| compound | symmetry | case | functional | volume [Å³ per atom] | lab value |
|---|---|---|---|---|---|
| Ta3Ti | #71 | at 8 GPa | HSE06 | 17.1 | - |
| In5GaNP4As | R3 | - | r2SCAN | 23.2 | - |
| Ti4LiAg | P4/mmm | - | r2SCAN | 18.0 | - |
| InSH | #187 | - | SG4 | 14.1 | - |
| RhSrKF6 | #149 | - | PBEsol | 16.4 | - |
| Ag2S | #63 | - | PET-MAD-S 1.6 (machine-learned potential) | 20.3 | Ag2S (P21/c): volume 18.93 Å³/atom (diffraction) |
| Hg3Cd2S3Se2 | #44 | (001) in-plane biaxial strain of -1.2% | HSE06 | 26.9 | - |
| Nb4B2SnGe | #187 | - | HSEsol | 15.2 | - |
| beta1-Cu3Al | Fm-3m | +1% uniaxial strain along [001] | EAM (force field) | 13.2 | - |
| SnHgAg2S4 | #121 | ε_[001] = -0.5%, uniaxial | MACE-MPA-0 (machine-learned potential) | 25.5 | - |
| GeSi10C | #156 | (11-20) in-plane biaxial strain of +0.75% | PBEsol | 18.8 | - |
| Ti5C2N3 | #187 | - | PET-OMat-S (machine-learned potential) | 10.2 | - |